## TiSi2C3 (P63mc)
PET-MAD-S 1.6+D3(BJ) (machine-learned potential) results
volume per atom: 11.1 Å³ per atom

## rhombohedral GaZr2C (R-3m, No. 166)
HISS results
DOS near E_F (about ±0.2 eV): 0.254 states/eV per atom
mean magnitude of the group velocity on the Fermi surface: 6.758 10⁵ m/s

## wurtzite CdO (P63mc)
HSE06 results
calculated band gap: 1.10 eV
measured: CdO (Fm-3m): optical gap 2.5 eV (direct)

## Fe3PtB2 (Fmm2)
optB86b-vdW results
DOS near E_F (about ±0.2 eV): 0.594 states/eV per atom
degree of spin polarisation around E_F: -20.29 %
largest local magnetic moment (spin contribution): 2.203 μ_B

## Mn2FeZn (P4/mmm)
HSE06 results
remark: doubtful: it relaxed to a cell whose proportions differ from the given one's by over 8%
lowest ω_opt(Γ) (< 0 if imaginary): 144.1 1/cm

## rhombohedral PdV2N (R-3m, No. 166)
HSE12+SOC results
calculated band gap: 0.00 eV

## orthorhombic Ga3K4BC4 (Imm2, No. 44)
PBEsol results
E_f: 0.49 eV per atom

## Al4P2AsSb (R3m)
PBEsol results
incompressibility: 72 GPa

## Ga3AlP3Sb (R3m)
PET-OMat-S (machine-learned potential) results
lowest ω_opt(Γ) (< 0 if imaginary): 50.63 1/cm
average κ_L at 300 K: 16.69 W/(m·K)
lattice thermal conductivity perpendicular to the c axis at 300 K: 19.55 W/(m·K)
κ_ph ∥ c at 300 K: 10.96 W/(m·K)
average lattice thermal conductivity of the isotopically pure crystal at 300 K: 17.10 W/(m·K)

## tetragonal CuMoV2 (P4/nmm, No. 129)
r2SCAN results
DOS near E_F (about ±0.2 eV): 0.630 states/eV per atom

## monoclinic GaNaAs (C2/m, No. 12), under biaxial strain of -3% in the (001) plane, other dimensions fixed
BEEF-vdW results
remark: doubtful: the pseudopotential, basis or grid may have caused an error
lowest ω_opt(Γ) (< 0 if imaginary): 30.95 1/cm

## tetragonal AlGa2NP2 (I-4m2, No. 119), +1.5% strain applied along the [001] axis
PBEsol+D3(BJ) results
energy relative to the unstrained structure: 1.108 meV atom⁻¹
uniaxial normal stress (compression negative): 1.569 GPa

## monoclinic Co3TiLu2 (P2/m, No. 10)
PBEsol results
unit-cell edge length a: 4.431 Å
unit-cell edge length b: 3.082 Å
lattice parameter c: 7.032 Å
calculated density: 10.47 g/cm3
mean nearest-neighbour distance: 2.585 Å
average distance from Lu to its 14 nearest neighbors: 2.922 Å

## orthorhombic B4PN3 (Imm2, No. 44)
r2SCAN+rVV10 results
m_e*: 0.45 mₑ

## WTlOI2Br2 (C2/m)
rVV10 results
volume per atom: 29.3 Å³ per atom

## rhombohedral CsSbCl6 (R-3, No. 148), under biaxial strain of +2.4% in the (0001) plane, other dimensions fixed
r2SCAN results
calculated minimum direct band gap: 2.500 eV

## Pt (I4/mmm)
PET-OMAD-S (machine-learned potential) results
volume per atom: 15.2 Å³ per atom
measured: Pt (Fm-3m): volume 15.08 Å³/atom (diffraction)

## CdI2-type VI2, +3% strain applied along the [1-100] axis
LDA results
remark: without LO-TO splitting
ω_max(Γ): 207 1/cm

## rhombohedral AgLiF2 (R-3m, No. 166)
PBEsol results
remark: without LO-TO splitting
ω_max(Γ): 485 1/cm

## triclinic Au2HPS4 (P1, No. 1)
r2SCAN results
unit-cell edge length a: 6.157 Å
unit-cell edge length b: 6.172 Å
lattice parameter c: 6.327 Å
calculated density: 4.787 g/cm3
mean nearest-neighbour distance: 1.944 Å
average distance from Au to its 2 nearest neighbors: 2.306 Å

## PbO2 (I41/amd)
PBEsol results
DOS near E_F (about ±0.2 eV): 0.526 states/eV per atom

## monoclinic CdCuI3 (C2/m, No. 12)
SevenNet-0+D3(BJ) (machine-learned potential) results
Hill-averaged shear modulus G_H: 7.50 GPa
Hill Young's modulus E_H: 20.28 GPa
ν (Hill average): 0.351

## Nb5Ni (Cmmm)
r2SCAN results
volume per atom: 16.8 Å³ per atom
measured: Nb5Ni (Fd-3m): volume 16.44 Å³/atom (diffraction)

## trigonal ReTi2 (P-3m1, No. 164)
PBEsol results
volume per atom: 15.2 Å³ per atom